First-principles data

Calculations on ordered SbTeSe0.75S0.25 (P1, No. 1) with PET-OMAD-S+D3(BJ) (machine-learned potential) yield a volume per atom of 26 A^3/atom.

Calculations on NaLi2AcP2 (P-3m1) (-1.5% biaxial strain in the (0001) plane) with r²SCAN yield a volume per atom of 20 A^3/atom.

Calculations on InGeCrF6 (P3) (+1.5% uniaxial strain along [11-20]) with r2SCAN+rVV10 (remark: doubtful) yield a volume per atom of 16 A^3/atom.

With r²SCAN, we obtain for W8AlC3 (P422, No. 89) a volume per atom of 13 A^3/atom.

Calculations on Cu3RhAl4 (Cmmm, No. 65) with LDA yield a volume per atom of 13 A^3/atom.

As measured, CuAlSe2 (I-42d) has a volume of 21.54 Å³/atom (diffraction). With HSEsol, we obtain for CuAlSe2 (P3m1) a volume per atom of 21 A^3/atom.

With LDA, we obtain for HfNb2Se6 (P-31m, No. 162) a volume per atom of 21 A^3/atom.

In the lab, unstrained TaS2 (Fmm2) shows a volume of 35.06 Å³/atom (diffraction). Calculations on 1T-TaS2 (P-3m1) (+1.2% biaxial strain in the (0001) plane) with HSE06+D3(BJ) yield a volume per atom of 18 A^3/atom.

With PBEsol, we obtain for YCoIn5 (P4/mmm, No. 123) a volume per atom of 21 A^3/atom.

Calculations on CdHgZn4Te6 (P3m1) with r²SCAN yield a volume per atom of 31 A^3/atom.

With r²SCAN, we obtain for BaPtH4 (Immm, No. 71) a volume per atom of 14 A^3/atom.

With r²SCAN, we obtain for ordered Pb2CdSe2.5Te0.5 (P-3m1, No. 164) (-0.75% biaxial strain parallel to (0001)) a volume per atom of 28 A^3/atom.

Calculations on Hf3WO8 (Immm, No. 71) with r2SCAN+D3(BJ)-ATM yield a volume per atom of 12 A^3/atom.

With r2SCAN+D3(BJ), we obtain for Hf3Sb (Pm-3n, No. 223) a volume per atom of 21 A^3/atom.

Calculations on ordered Sc0.5Al0.5N (Pmc21, No. 26) with PET-MAD-S 1.6 (machine-learned potential) (remark: doubtful: it relaxed to a cell whose proportions differ from the given one's by over 8%) yield a volume per atom of 12 A^3/atom.

With MACE-MPA-0 (machine-learned potential), we obtain for MgCuInS3 (Cm, No. 8) a volume per atom of 22 A^3/atom.

Calculations on SrMgGe (Pnma, No. 62) with N12 yield a volume per atom of 25 A^3/atom.

With r²SCAN, we obtain for Zr2PdNiZn2In2 (P-4m2, No. 115) a volume per atom of 17 A^3/atom.

Calculations on Sr2Sb2O7 weberite (-0.8% biaxial strain parallel to (001)) with MACE-MPA-0 (machine-learned potential) yield a volume per atom of 14 A^3/atom.

With r2SCAN+SOC, we obtain for InGa5As5Sb (P3m1, No. 156) a volume per atom of 25 A^3/atom.

Calculations on RbK2H2F (I4/mmm) (+1.5% biaxial strain in the (001) plane) with r²SCAN yield a volume per atom of 23 A^3/atom.

With rigid-ion Morse (force field), we obtain for Ba2TiSnO6 (Fm-3m, No. 225) a volume per atom of 13 A^3/atom.

With PBEsol, we obtain for ordered Ga0.25Al0.75As (Amm2, No. 38) a volume per atom of 23 A^3/atom.

Calculations on Cs2MgCdP2 (P-4m2) with PBEsol yield a volume per atom of 28 A^3/atom.

Calculations on Y3CuSi2Al3 (P-62m, No. 189) with BLYP yield a volume per atom of 20 A^3/atom.

When PtGe (Pnma) is measured, the volume is 16.14 Å³/atom (diffraction). Calculations on MnP-type PtGe with PBEsol yield a volume per atom of 16 A^3/atom.

Calculations on NbSiP (P4/nmm, No. 129) with AM05 yield a volume per atom of 15 A^3/atom.

With vdW-DF3-opt1, we obtain for AgZnGaS3 (Cm, No. 8) a volume per atom of 21 A^3/atom.

With PBEsol, we obtain for Ti2Si3 (P63/mmc, No. 194) a volume per atom of 16 A^3/atom.

Calculations on ZrIr2Pt (P4/mmm) with PET-OMat-S (machine-learned potential) yield a volume per atom of 16 A^3/atom.

Calculations on ordered AlP0.8Sb0.2 (Imm2, No. 44) with GFN1-xTB (tight binding) yield a volume per atom of 22 A^3/atom.

Experiment gives WS2 (R3m) a volume of 17.74 Å³/atom (diffraction). Calculations on 3R-WS2 (R3m, No. 160) with vdW-DF-cx yield a volume per atom of 18 A^3/atom.